Calculated properties

Task: estimate the PBE result for simple cubic Ge (Pm-3m, no. 221).
Answer: electronic DOS in a window of about ±0.4 eV centered on the Fermi energy 0.503 states/eV per atom

Q: What does LDA give for AuCu3-type YSn3 (Pm-3m) (remark: doubtful)?
A: The electronic DOS in a window of about ±0.2 eV centered on the Fermi energy is 0.458 states/eV per atom and the mean Fermi speed is 7.683 10⁵ m/s.

Task: estimate the PBEsol result for rhombohedral GaScN2 (R-3m, no. 166).
Answer: lattice parameter a 3.105 angstrom and c 14.75 angstrom

Q: What does HSE06 give for Al replacing Be (AlBe) in hexagonal BeNaSb (P63/mmc, no. 194) (1-in-8 doping, with -1.6% equibiaxial strain parallel to (0001)) (remark: doubtful)?
A: The computed maximum gap around the Fermi energy is 0.975 eV, the total spin moment m_s of the cell is 0.000 μB and the highest spin magnetic moment among all atomic sites is 0.000 μB.

Q: What does PBE give for the (110) surface of IrCoNiCu (Pmm2) (6.4 Å film)?
A: The WF is 5.11 eV.

Task: estimate the PBEsol result for tetragonal NbTa3Bi2Ge4Sb2 (I4mm, no. 107).
Answer: volume 19.3 Å³/atom

Q: What does PBE give for Lu replacing Zr (LuZr) in tetragonal TiZrPb2O6 (P4mm, no. 99) (1-in-4 replacement)?
A: The lattice parameter a is 5.634 angstrom, the c is 4.608 angstrom, the doped-site bond distance d_avg, averaged over the 5 nearest neighbours is 2.176 angstrom and the ΔV/V (per-atom volumes) is 2.532 %.

Task: estimate the r2SCAN result for the neutral Cr vacancy (VCr) in rhombohedral GaCrO3 (R3c, no. 161) (supercell size: 40 atoms).
Answer: total spin moment m_s of the cell 18 μB and highest spin magnetic moment among all atomic sites 2.891 μB

Task: estimate the LAK result for orthorhombic Sn2PbBaO6 (Pmm2, no. 25).
Answer: volume 14.2 Å³/atom

Task: estimate the PET-MAD-S 1.6 (machine-learned potential) result for a neutral Hf vacancy in a sheet of HfTe2 (36-atom cell, Te-rich).
Answer: formation energy E_f 2.65 eV

Q: What does PBE give for Se replacing S (SeS) in rhombohedral Pb2TeS (R-3m, no. 166) (biaxially strained by -1.5% in the (0001) plane ({111} in cubic notation), 14.3% replaced by selenium)?
A: The lattice parameter a is 4.371 angstrom, the c is 22.34 angstrom, the doped-site bond distance d_avg, averaged over the 6 nearest neighbours is 3.092 angstrom and the ΔV/V (per-atom volumes) is 0.947 %.

Q: What does HSE06 give for NaLiTa2O6 (R3)?
A: The computed energy gap is 4.37 eV.

Task: estimate the HSE06 result for 2H-AlCuO2.
Answer: computed direct gap E_g,dir 4.076 eV

Q: What does r2SCAN give for monoclinic V2InMnO8 (C2/m, no. 12) (remark: doubtful: the run may have ended in a false, metastable or unconverged electronic or spin state)?
A: The highest spin magnetic moment among all atomic sites is 2.227 μB.

Q: What does PBEsol give for Li replacing Mg (LiMg) (10-fold site) in rhombohedral AlMg4Sb (R-3m, no. 166) (1-in-16 replacement)?
A: The electronic DOS in a window of about ±0.4 eV centered on the Fermi energy is 0.240 states/eV per atom.

Task: estimate the PBEsol result for the (11-20) surface of InAlSe3 (R3c) (13.3 Å film).
Answer: ionisation energy 5.93 eV

Q: What does PBE+D3(BJ) give for the neutral Se vacancy (VSe) (site 2 of 3) in trigonal MoTaSSe3 (P3m1, no. 156) (supercell size: 24 atoms) (remark: doubtful)?
A: The electronic DOS in a window of about ±0.4 eV centered on the Fermi energy is 0.221 states/eV per atom.

Task: estimate the WC result for a (11-20) surface slab of TaVC2 (≈9-Å-thick layer, film plane {110} in the underlying cubic frame, outermost V exchanged for Mo).
Answer: computed energy gap 0.00 eV

Task: estimate the WC result for tetragonal GaIn2AlAs4 (P-42m, no. 111).
Answer: computed occupied-unoccupied gap 0.182 eV

Task: estimate the r2SCAN result for cubic AlSc3N4 (Pm-3m, no. 221).
Answer: frequency of the highest optical mode at Γ in the computed cell 579.5 cm^-1 and energy relative to the composition-weighted average of ScN and AlN in their Fm-3m forms 146.0 meV atom⁻¹

Q: What does PBE+D3(BJ) give for a freestanding sheet of trigonal HfSSe (P-3m1, no. 164) (3 monolayers)?
A: The ionisation energy is 5.69 eV.

Task: estimate the optB88-vdW result for Br replacing Se (BrSe) (site 2 of 2) in γ-GaSe (R3m, no. 160) (biaxial ε_∥ = -1.5% on (0001), 7.14% Br).
Answer: computed maximum gap around the Fermi energy 1.156 eV and computed occupied-unoccupied gap 0.000 eV
Measurements on undoped GaSe (R3m) find a band gap of 2.1 eV (Photoluminescence).

Q: What does PBE give for the rhombohedral AlGa2In2P5 (11-20) surface (R3m, no. 160) (film thickness 6.0 Å)?
A: The surface energy per unit area is 0.69 J/m2.

Task: estimate the PBEsol+U result for Ga replacing Ge (GaGe) in orthorhombic CoMgGeO4 (Imma, no. 74) (1-in-4 replacement) (remark: doubtful).
Answer: total spin moment m_s of the cell 0.000 μB and highest spin magnetic moment among all atomic sites 2.803 μB

Q: What does SevenNet-l3i5 (machine-learned potential) give for cubic Zn2NaKF6 (Fm-3m, no. 225)?
A: The θ_D from elastic constants is 411.9 K.

Q: What does WC give for a neutral Si vacancy (site 2 of 2) in VWSi2C4 (P3m1) (32-atom cell)?
A: The electronic DOS in a window of about ±0.4 eV centered on the Fermi energy is 0.329 states/eV per atom.

Q: What does HSE06@PBE give for the CuPt-ordered GaAlAs2 (11-20) surface (R3m, no. 160) (film thickness 10.0 Å)?
A: The computed direct gap E_g,dir is 1.768 eV.

Q: What does PBEsol give for the trigonal Hf2ScC3 (10-10) surface (P-3m1, no. 164) (film thickness 11.3 Å)?
A: The electronic DOS in a window of about ±0.2 eV centered on the Fermi energy is 0.371 states/eV per atom.

Task: estimate the PBEsol result for Sn2Pb2SiGe5 (C2).
Answer: computed energy gap 0.00 eV

Q: What does PBE give for orthorhombic Pb8AuAg (C222, no. 21)?
A: The electronic DOS in a window of about ±0.4 eV centered on the Fermi energy is 0.479 states/eV per atom.

Q: What does r2SCAN give for hexagonal MoWTe4 (P-6m2, no. 187) (remark: doubtful: it includes the strain energy of another functional's geometry)?
A: The enthalpy of formation is -0.21 eV per atom.

Task: estimate the PBEsol result for the neutral Si vacancy (VSi) (site 4 of 4) in trigonal SnSi4C5 (P3m1, no. 156) (supercell size: 30 atoms).
Answer: average outward breathing displacement of the defect's nearest neighbours 0.246 angstrom and max. displacement of host atoms 0.282 angstrom